formula	space group	system	method	remark	calculated band-gap energy [eV]	measured
Ga₂ZnS₂TeSe	#1	-	TASK	-	2.70	-
Ag2HgGeS2Se2	Fmm2	(110) surface, 5.8 Å film	hybrid DFT (HSE06)	-	2.05	-
CaSr₄O₅	#87	(110)-oriented surface, 5.6 Å film	HISS	-	3.60	-
CdI2-type silicon disulfide	#164	ultrathin sheet, 3 layers	r²SCAN+D3(BJ)	-	1.75	-
NiLiNaKO₂	#119	-	HISS	doubtful	3.86	-
AsP₅	#8	ultrathin sheet, 3 layers	rev-vdW-DF2	-	0.31	-
Sn₄Au₂Ni	#12	(001)-oriented surface, 17.3 Å film	N12	-	0.00	-
CoScH₃	#63	(100)-oriented surface, 6.9 Å film	hybrid DFT (HSE06)	-	0.64	-
Al₃Au₂NiZrSc₂	-	(010)-cut slab, about 12 Å thick ({10-10} on the underlying hexagonal axes)	HSE12s	-	0.00	-
iridium(III) iodide	#12	-	RS-DDH+SOC	-	2.19	band gap 1.49 eV (powder, 295 K, diffuse reflectance)
InAuMgCa	#12	(110)-oriented surface, 12.4 Å film	HSE12s+SOC	-	0.00	-
AuCuNi₆Hf₈	#8	-	hybrid DFT (HSE06)	-	0.00	-
AlFeRuTa	#216	(110)-oriented surface, 12.7 Å film	DFT-PBEsol	-	0.00	-
Sn₆PdPt₂	#164	-	DFT (LDA)	-	0.00	-
In₆Co₄Ca	#121	-	HISS	-	0.00	-
RhCa₂	#140	(101)-oriented surface, 9.2 Å film	DFT (r2SCAN)	-	0.00	-
sphalerite-type cadmium selenide	-	(110)-oriented surface, 6.5 Å film	DFT (LDA)	-	1.45	bulk CdSe (zincblende, F-43m): band gap 1.7 eV (300 K)
Ti₃Te₄	#12	(110)-oriented surface, 7.1 Å film	hybrid DFT (HSE06)	-	0.31	-
TiNb2C2	C2/c	(110) surface, 8.9 Å film	DFT-PBEsol	-	0.00	-
Al₆RhGe₂	#189	-	DFT-PBEsol	-	0.00	-
Y2CoNi3Ge4	P-4m2	-	PBEsol+DMFT	-	0.00	-
Bi₂RuNaO₆	#14	(001)-oriented surface, 8.0 Å film	HISS	not the ground state	2.52	-
MoW₃Ta	#42	-	hybrid DFT (HSE06)	-	0.00	-
IrAl6Si2	P-62m	-	hybrid DFT (HSE06)	-	0.00	-